We ran DFT (PBE) on a neutral Mg interstitial (Mg_i) in trigonal ordered Mg0.25Zn0.75O in No. 156 (32-atom simulation cell, -2% equibiaxial strain parallel to (0001)) and found that its calculated largest gap near EF is 1.043 eV and its calculated HOMO-LUMO gap is 1.043 eV. In experiments on Mg0.25Zn0.75O (alloy, wurtzite, P63mc), the band gap is 3.8 eV (film, 300 K, optical absorption).